RbZn2BO3Cl2 (R32): theory against experiment

### Lattice constant a
| source | value | notes |
|---|---|---|
| expt. | 4.961 Å | single crystal, 293 K, single-crystal X-ray diffraction |
| HSE06 | 4.978 Å | calculated |
| r2SCAN | 4.972 Å | calculated |

### Band gap
| source | value | notes |
|---|---|---|
| expt. | 6.25 eV | optical gap, UV absorption edge |
| expt. | 6.26 eV | optical gap, UV absorption |
| PBE | 3.72 eV | calculated |
| LMBJ | 6.64 eV | calculated |
| vdW-DF3-opt1 | 3.80 eV | calculated |
| LDA | 3.84 eV | calculated |
| r2SCAN | 4.37 eV | calculated |
| HSE06 | 5.61 eV | calculated |
| HSE06@PBE | 5.69 eV | calculated |
| r2SCAN+rVV10 | 4.30 eV | calculated |
| PBEsol+D3 | 3.79 eV | calculated |
| SCAN | 4.30 eV | calculated |
| PBEsol+D3(BJ) | 3.81 eV | calculated |
| PBEsol | 3.84 eV | calculated |
| evGW@r2SCAN | 7.56 eV | calculated |
| GW (G₀W₀@r2SCAN) | 6.50 eV | calculated |

### Lattice constant c
| source | value | notes |
|---|---|---|
| expt. | 27.221 Å | single crystal, 293 K, single-crystal X-ray diffraction |
| r2SCAN | 27.38 Å | calculated |
| HSE06 | 27.8 Å | calculated |